MACE-MPA-0 (machine-learned potential) predicts that NiPtAl2 (I-4m2) has an atomic volume of 13.4 Å³ per atom.
rVV10 predicts that monoclinic TlCdFBr2 (P21/m) (+0.5% biaxial strain in the (001) plane) has a lowest zone-centre optic mode frequency (negative when imaginary) of 34.52 cm^-1.
TM predicts that Ca3GaO (Pm-3m) (+1.6% biaxial strain in the (001) plane) (remark: doubtful: the k-mesh, or the interpolation on it, may be too coarse) has an E(ε) − E(0) of 1.684 meV atom⁻¹ and an average in-plane normal stress (+ tensile, − compressive) of 1.207 GPa.
DFT-PBEsol predicts that orthorhombic AgCu2Al (Ama2) has a lowest zone-centre optic mode frequency (negative when imaginary) of 85.49 cm^-1, an electron-phonon coupling parameter of 0.310 and a 300 K electron mean free path of 16.01 nm.
LAK predicts that Zr4WCr (P4/mmm) (on the lattice of Ta4WCr) has an electronic DOS in a window of about ±0.2 eV centered on the Fermi energy of 1.054 states/eV per atom, a spin polarization P close to the Fermi level of -8.30 % and a maximum spin magnetic moment on a single atom of 1.972 μ_B.
DFT-PBEsol predicts that hexagonal HgScAu2Si2 (P-6m2) has an elastic stiffness constant C33 of 127.4 GPa, an elastic stiffness constant C44 of 35.51 GPa, a ν_VRH of 0.333, an aggregate compressional wave velocity VP of 3.897 km/s, a polycrystalline transverse sound velocity of 1.951 km/s and a Debye characteristic temperature from elastic data of 249.2 K.
PET-OMAD-S (machine-learned potential) predicts that Hf4Au4InGa3 (P-43m) (at 2 GPa) (remark: without LO-TO splitting) has a highest Γ-point phonon frequency of 200 cm^-1.
DFT-r2SCAN gives rhombohedral Li4AgBr5 (R3m) a mass density of 3.407 g/cc, a ⟨dNN⟩ of 2.542 Å, a lattice parameter a of 4.181 Å, a c lattice constant of 51.69 Å and an average nearest-neighbor distance at the 4-coordinate Ag site of 2.688 Å.
rVV10 gives orthorhombic InAlTe3 (Cmc21) a bulk modulus K of 28 GPa.
DFT-PBEsol gives ScWF6 (Fm-3m) an atomic volume of 16.4 Å³ per atom.
SevenNet-l3i5 (machine-learned potential) predicts that monoclinic In3GaSbPAs2 (Cm) has a GH of 21.41 GPa, a Young's modulus (Voigt–Reuss–Hill average) of 55.71 GPa, an ω_max(Γ) of the simulation cell of 299.8 cm^-1, an energy relative to the composition-weighted average of In3GaP2As2 and In3GaSb2As2 in their Cm forms of 18.72 meV atom⁻¹, a ν_VRH of 0.301 and an empirically predicted hardness HV of 3.233 GPa.
DFT-HSE06 predicts that Si3C (P-3m1) (+3% uniaxial strain along [11-20]) has an electronic DOS in a window of about ±0.2 eV centered on the Fermi energy of 0.099 states/eV per atom, an E(ε) − E(0) of 6.737 meV atom⁻¹ and an axial stress under uniaxial loading (tensile positive) of 5.183 GPa.
DFT-r2SCAN predicts that monoclinic Mg2HfO4 (C2/m) has a mean Mg–neighbor distance (4 nearest neighbors) of 1.985 Å.
DD-r2SCANH gives trigonal MgZn7O8 (P3m1) (-3% biaxial strain in the (0001) plane) a theoretical Eg (direct) of 3.781 eV.
DFT-HSE06 predicts that orthorhombic MgGaAl (Imma) has an atomic volume of 18.6 Å³ per atom.
DFT-r2SCAN gives ZrNbGaC (P63mc) an atomic volume of 15.6 Å³ per atom.
DFT-HSE06 predicts that rhombohedral InGa3AlN5 (R3m) (-1.6% biaxial strain in the (0001) plane) has an atomic volume of 11.7 Å³ per atom.
DFT-PBEsol gives orthorhombic Rb2K2SeS (Pmn21) (-0.5% biaxial strain in the (010) plane) an atomic volume of 33.1 Å³ per atom.
MACE-MPA-0+D3(BJ) (machine-learned potential) predicts that rhombohedral TiNBr (R-3m) (-2% uniaxial strain along [11-20]) has a lowest zone-centre optic mode frequency (negative when imaginary) of 66.73 cm^-1.
SCAN predicts that orthorhombic TiPdAg2 (Pmmn) has an electronic DOS in a window of about ±0.2 eV centered on the Fermi energy of 0.636 states/eV per atom.
PET-MAD-S 1.6 (machine-learned potential) predicts that tetragonal B4P2AsSb (P-4m2) has an atomic volume of 13.6 Å³ per atom.
AK13 gives cubic NaAg3ZrTe4 (P-43m) a hole effective mass mh* harmonically averaged over directions of 0.731 m_e.
DFT-r2SCAN predicts that Cr2Ga (I4/mmm) has an atomic volume of 12.3 Å³ per atom.
SOGGA predicts that Y2Ni2Sn (Immm) (remark: doubtful: it includes the strain energy of another functional's geometry) has a heat of formation of -0.62 eV atom⁻¹.
N12 predicts that EuVNiAs2 (I-4m2) has a magnetic moment per atom of 1.56 μB per atom.
DFT-r2SCAN gives AgAlGeSeS3 (P1) a mass density of 3.947 g/cc, a ⟨dNN⟩ of 2.303 Å, a lattice parameter a of 5.637 Å, a unit-cell edge length b of 5.750 Å, a c lattice constant of 6.337 Å and a mean Se–neighbor distance (3 nearest neighbors) of 2.475 Å.
DFT (LDA) predicts that PtNi (R-3m) has a magnetic moment per atom of 0.43 μB per atom. Measurements on Ni0.5Pt0.5 (alloy, Fm-3m) find a saturation moment per atom of 0.22 μB (average moment per atom).
DFT-r2SCAN predicts that trigonal YCu3Sb2 (P-3m1) has a mass density of 7.593 g/cc, a ⟨dNN⟩ of 2.698 Å, a lattice parameter a of 4.299 Å, a c lattice constant of 7.147 Å and an average nearest-neighbor distance at the 3-coordinate Sb site of 2.616 Å.
MACE-MPA-0 (machine-learned potential) predicts that ZrNb2C2 (R-3m) has an atomic volume of 13.6 Å³ per atom.
r2SCAN+SOC gives SrLuCuS3 (Cmcm) a heat of formation of -1.94 eV atom⁻¹.
TASK predicts that trigonal GaB2NSb2 (P3m1) has an electronic DOS in a window of about ±0.2 eV centered on the Fermi energy of 0.071 states/eV per atom.
MACE-MPA-0 (machine-learned potential) predicts that triclinic CdHg3Zn2Se6 (P1) has a heat of formation of -0.44 eV atom⁻¹.